r²SCAN+D3(BJ) run on triclinic SnHfS₂SeTe (space group P1, #1) finished: volume = 26.3 Å3/atom
r²SCAN run on ScMg2Cu2 (space group P-1) finished: volume = 18.4 Å3/atom
PET-OMat-S (machine-learned potential) run on hexagonal RhV₂C (space group P6₃/mmc, #194) finished: volume = 11.6 Å3/atom
r²SCAN run on orthorhombic MoHf₃C₃N (space group Amm2, #38) finished: volume = 11.7 Å3/atom
HSE06 run on tetragonal NbHf₅B₄ (space group P4/m, #83) finished: volume = 14.3 Å3/atom
rVV10 run on monoclinic ordered HfTe₀.₅Se₂.₅ (space group Pm, #6) finished: volume = 25.2 Å3/atom
WC run on cubic RuSr₂H₆ (space group Fm-3m, #225) finished: volume = 11.9 Å3/atom [expt.: volume = 12.19 Å³/atom (diffraction)]
PET-OMat-S (machine-learned potential) run on tetragonal ordered Zr₁.₅Ti₀.₅NbSb (space group I4mm, #107) finished: volume = 20.6 Å3/atom
PBEsol run on monoclinic CoRh₂Se₆ (space group C2/m, #12) finished: volume = 17.9 Å3/atom
PBEsol run on MgCrO3 (space group R-3) finished: volume = 9.7 Å3/atom
r²SCAN run on tetragonal Nb₄Mo₃TaHf₄ (space group I4mm, #107) finished: volume = 18.6 Å3/atom
r²SCAN run on tetragonal ordered Cs₀.₅Rb₀.₅K₂OCl (space group P4/m, #83) finished: volume = 28.9 Å3/atom
PET-OMAD-S+D3(BJ) (machine-learned potential) run on monoclinic GaInBP₃ (space group Cm, #8) finished: volume = 17.7 Å3/atom
r²SCAN run on tetragonal IrLaGe₂Si (space group I4mm, #107) finished: volume = 19.4 Å3/atom
rVV10+SOC run on orthorhombic Pt₃Ti₃Sc₂Y (space group Amm2, #38) finished: volume = 19.6 Å3/atom
PET-OMat-S+D3(BJ) (machine-learned potential) run on monoclinic HfLi₂Ba₂S₅ (space group C2/m, #12) finished: volume = 22.5 Å3/atom
r²SCAN+D3(BJ) run on monoclinic ZnRh₂La₂ (space group C2/c, #15) finished: volume = 21.6 Å3/atom
PET-MAD-S 1.6 (machine-learned potential) run on hexagonal scandium polonide (space group P6₃/mmc, #194) finished: volume = 27.9 Å3/atom [expt.: volume = 26.50 Å³/atom (diffraction)]
PBEsol run on Al4GaNP4 (space group Imm2) finished: volume = 18.1 Å3/atom
PBEsol run on cubic RaBa₃F₈ (space group Pm-3m, #221) finished: volume = 19.7 Å3/atom
PET-MAD-S 1.6 (machine-learned potential) run on trigonal lutetium oxyselenide (space group P-3m1, #164) finished: volume = 16.2 Å3/atom
r²SCAN run on orthorhombic AlCuPtPd (space group Fmmm, #69) finished: volume = 13.7 Å3/atom
r²SCAN run on rhombohedral Ag₃Ti₃S₈ (space group R-3m, #166) finished: volume = 20.1 Å3/atom
HSE06 run on cubic SrSiS₃ (space group Pm-3m, #221) finished: volume = 19.8 Å3/atom
PBEsol run on trigonal Ni₂CoWSi₅ (space group P3m1, #156) finished: volume = 13.3 Å3/atom
r²SCAN+rVV10 run on orthorhombic AgSr₄ (space group Fmmm, #69) finished: volume = 43.8 Å3/atom
HSE06 run on Cu2ZnI4 (space group I-42m) finished: volume = 32.5 Å3/atom
PET-OMat-S (machine-learned potential) run on tetragonal CuSrCl₄ (space group I4/mcm, #140) finished: volume = 25.5 Å3/atom
r²SCAN+D3(BJ)-ATM run on monoclinic SnZrSr₂O₆ (space group P2₁/c, #14) finished: volume = 13.5 Å3/atom
MACE-MPA-0 (machine-learned potential) run on TiCoSi (space group C2/m) finished: volume = 14.3 Å3/atom
rVV10 run on As2Sb2Se3 (space group C2/m) finished: volume = 26.7 Å3/atom
MEAM (force field) run on tetragonal Pt₅Fe (space group P4/mmm, #123) finished: volume = 14.5 Å3/atom